Calculations on Ga3In3SeTe5 in Cm, no. 8 with DFT-LDA (remark: doubtful: it includes the strain energy of another functional's geometry) yield an enthalpy of formation of -0.32 eV per atom.

With r2SCAN meta-GGA, we obtain for Ti5Mo2C7 in R-3m an enthalpy of formation of -0.75 eV per atom.

Calculations on PdWNb6 in I4/mmm, no. 139 with MACE-MPA-0 (machine-learned potential) yield an enthalpy of formation of -0.06 eV per atom.

With HSE06 hybrid DFT, we obtain for ZrSe2 (zirconium diselenide) in Fd-3m, no. 227 an enthalpy of formation of -1.55 eV per atom.

With DFT (PBEsol), we obtain for La3Pd2CuIn3 in P-62m an enthalpy of formation of -0.69 eV per atom.

Calculations on In4PAs3 in Pmn21, no. 31 with r2SCAN meta-GGA yield an enthalpy of formation of -0.38 eV per atom.

With DFT (PBEsol), we obtain for K3NbO2SeS in Cm an enthalpy of formation of -1.73 eV per atom.

With HSE06 hybrid DFT, we obtain for Mg3Se2S in Pm, no. 6 an enthalpy of formation of -1.46 eV per atom.

Calculations on Pt2MgCa2 in Immm, no. 71 with DFT (PBEsol) yield an enthalpy of formation of -0.83 eV per atom.

Calculations on HgCaBr2 in R-3m, no. 166 with r2SCAN meta-GGA yield an enthalpy of formation of -1.76 eV per atom.

Calculations on CuAlSTe in Cc with vdW-DF-cx (remark: doubtful: it includes the strain energy of another functional's geometry) yield an enthalpy of formation of -0.56 eV per atom.

Calculations on Nb8Mn in I4/mmm with HSE06 hybrid DFT (remark: doubtful: it includes the strain energy of another functional's geometry) yield an enthalpy of formation of 0.17 eV per atom.

With DFT-LDA, we obtain for SrPdNiSb2 in P4/nmm (remark: doubtful: it includes the strain energy of another functional's geometry) an enthalpy of formation of -0.63 eV per atom.

In experiments on Bi2Te2Se (R-3m), the formation enthalpy is -101.6 kJ/mol (powder, 298 K, EMF of concentration cells). With DFT (PBEsol), we obtain for Bi2Te2Se in P21/m, no. 11 an enthalpy of formation of -0.20 eV per atom.

Calculations on Al2Cu2Ca in P4/nmm, no. 129 with DFT (PBEsol) yield an enthalpy of formation of -0.26 eV per atom.

Calculations on Zr3S5Te in R3, no. 146 with rev-vdW-DF2 yield an enthalpy of formation of -1.56 eV per atom.

With SCAN+rVV10, we obtain for SnInPt2Ba in P21/m, no. 11 (remark: doubtful: it includes the strain energy of another functional's geometry) an enthalpy of formation of -0.89 eV per atom.

Calculations on HfNiGe in P63mc with BEEF-vdW (remark: doubtful: it includes the strain energy of another functional's geometry) yield an enthalpy of formation of -0.68 eV per atom.

With DFT-LDA, we obtain for Ca8As4BrClI2 in P2/m, no. 10 (remark: doubtful: it includes the strain energy of another functional's geometry) an enthalpy of formation of -1.75 eV per atom.

Calculations on In2CaSr2As4 in C2/m, no. 12 with DFT (PBEsol) yield an enthalpy of formation of -0.81 eV per atom.

In the lab, Pd2Si (P-62m) shows a formation enthalpy of -240 kJ/mol, or -0.828 eV/atom (298 K). With DFT (PBEsol), we obtain for Pd2Si (palladium silicide) in Fm-3m, no. 225 an enthalpy of formation of -0.66 eV per atom.

With r2SCAN+rVV10, we obtain for SnSc2GeSb2Te8 in Pm, no. 6 an enthalpy of formation of -0.59 eV per atom.

With DFT (PBEsol), we obtain for Ni2RhSc3 in P4/mmm, no. 123 an enthalpy of formation of -0.66 eV per atom.

With r2SCAN meta-GGA, we obtain for Ag2Au7 in P-31m, no. 162 an enthalpy of formation of -0.04 eV per atom.